First-principles data

Crystal & Space group & System & Functional & Remark & Result & lab value \\
\hline
CuF2 & - & two-dimensional crystal, strained +1.2% along both in-plane axes & DFT (r2SCAN) & - & EA 6.42 eV & - \\
Al2O3 & R3m & +1.2% uniaxial strain parallel to [0001] & HSE06@PBE & - & calculated direct band gap 5.971 eV & unstrained Al2O3 (α (sapphire), R-3c): band gap = 8.8 eV \\
Ba2ScTaO6 & Pmm2 & -3% uniaxial strain parallel to [100] & rSCAN & - & calculated direct band gap 2.245 eV & unstrained Ba2ScTaO6 (Fm-3m): band gap = 4.66 eV (powder, diffuse reflectance) \\
ZrTaTi2Si4 & Pmmm & - & DFT (PBEsol) & - & unit cell dimension a 3.650 Å; b 4.433 Å; unit-cell edge length c 7.586 Å; mass per unit volume 6.496 g/cm³; average nearest-neighbor distance 2.616 Å; shortest Zr nearest-neighbour distance 2.665 Å & - \\
Ag2CoAl & Fm-3m & - & DFT (LDA) & doubtful & near-Fermi-level density of states (DOS, window half-width ≈ 0.2 eV) 0.832 states/eV per atom; mean Fermi speed 3.773 10⁵ m/s; spin polarization near EF -36.88 % & - \\
ordered Cd0.5Hg0.5Se & P3m1 & -1% (0001) biaxial strain & hybrid DFT (HSE06) & - & calculated direct band gap 0.589 eV & - \\
HfSiO4 & P2 & - & PET-OMAD-S (machine-learned potential) & - & V/N 18.5 Å^3/atom & HfSiO4 (I41/amd): volume = 10.73 Å³/atom (diffraction) \\
ZnGeSe2 & P4mm & - & rVV10 & - & V/N 25.0 Å^3/atom & - \\